First-principles data

Sr4Ti3O10 (I4/mmm), -1.6% uniaxial strain along [100] by PBEsol -> unit-cell edge length c 28.15 Å, density ρ 5.157 g/cm³, average nearest-neighbour interatomic distance 2.092 Å, d_min(O–first shell) 1.915 Å, maximum first-shell bond length around oxygen 1.990 Å, ⟨ε_⊥⟩ 0.380 % [observed: unstrained Sr4Ti3O10 (Ruddlesden-Popper, I4/mmm): a = 3.9, c = 28.1 Å]
TiTa2CN2 (P-6m2, #187), keeping the TiW2CN2 lattice by PBEsol (remark: doubtful) -> largest on-site spin moment 0.276 μ_B
Hf3RuN4 (R-3m, #166) by vdW-DF-cx -> E_f -1.61 eV atom⁻¹
Rb5PCl2 (P4/mmm, #123) by PBE+D3(BJ) -> theoretical lowest direct band-gap energy E_dir 0.531 eV
MgBe2H6 (C222, #21) by PET-MAD-S 1.6 (machine-learned potential) -> lowest q = 0 optical phonon frequency ν_opt (minus sign if imaginary) -381.9 cm⁻¹
NaNiNO4 (Pnma) by PBE+U -> E_f -1.17 eV atom⁻¹
AlIn2GaAs2Bi2 (Pmm2) by r²SCAN (remark: doubtful: it includes the strain energy of another functional's geometry) -> E_f -0.19 eV atom⁻¹
In3GaN4 (Pm), -0.8% uniaxial strain along [010] by PET-OMat-S (machine-learned potential) -> atomic volume 14.9 Å³ per atom
RhNiAuZn (F-43m, #216) by PBE -> net magnetization 0.17 μ_B/atom
YSc6AlN8 (C2/m, #12) by PBE -> atomic volume 11.6 Å³ per atom
Bi3SbSe2Te4, sheet, +1.5% biaxial strain in its plane by PBEsol -> average nearest-neighbour interatomic distance 2.974 Å, thickness d from the bottommost to the topmost atom 7.231 Å, d_min(Se–first shell) 2.857 Å, maximum first-shell bond length around selenium 2.885 Å
LaCo2Si (R-3m, #166), keeping the LaPt2Si lattice by PBEsol -> average nearest-neighbour interatomic distance 2.547 Å, average distance from the Co site to its 6 nearest neighbors 2.458 Å
Cr3Hf2ZrN6 (Amm2, #38) by WC -> net magnetization 0.66 μ_B/atom
Sc6InAlN8 (Pmmm, #47), +1.5% [100] uniaxial strain, lateral dimensions fixed by PBE -> average electron effective mass 0.28 m_e
hcp niobium by MS2 -> atomic volume 18.3 Å³ per atom [observed: Nb (Im-3m): volume 18.07 Å³/atom (diffraction)]
Si2GeO6 (C2), +3.6% biaxial strain in the (001) plane, other dimensions held by PBEsol -> average nearest-neighbour interatomic distance 1.651 Å, d_min(Ge–first shell) 1.760 Å, maximum first-shell bond length around germanium 1.760 Å
LiCuIn2 (F-43m, #216) by PET-MAD-S 1.6 (machine-learned potential) (remark: without LO-TO splitting) -> highest-frequency Γ mode without LO–TO splitting 257 cm⁻¹
BaSrHfZrO6 (F-43m, #216) by HSE06@PBE -> theoretical lowest direct band-gap energy E_dir 5.290 eV
Fe2Co2Ni (C2/m, #12), under 10 GPa by PBE -> DOS near E_F (about ±0.2 eV) 0.957 states/eV per atom, spin polarisation in the vicinity of the Fermi level -56.37 %, largest on-site spin moment 2.512 μ_B
Hf6TiC7 (R-3m, #166) by PBE -> DOS near E_F (about ±0.4 eV) 0.155 states/eV per atom
Ti2HfMoC4 (C2/m), +1.2% uniaxial strain along [010] by PET-OMAD-S (machine-learned potential) -> E_strained − E_unstrained 1.644 meV atom⁻¹, applied uniaxial stress (σ > 0 for tension) 4.259 GPa
Ge3Si3N8 (P3, #143), (11-20) plane strained biaxially by +1% by PBEsol (remark: doubtful) -> E_strained − E_unstrained 2.450 meV atom⁻¹
TaNbO4 (Cmmm, #65), under 10 GPa by LAK -> DOS near E_F (about ±0.2 eV) 0.430 states/eV per atom
Sr3SnTi2O9 (P4/mmm, #123) by PBE -> density ρ 5.389 g/cm³, average nearest-neighbour interatomic distance 2.137 Å, a-axis lattice constant 4.001 Å, unit-cell edge length c 11.96 Å, average distance from the Sr site to its 12 nearest neighbors 2.826 Å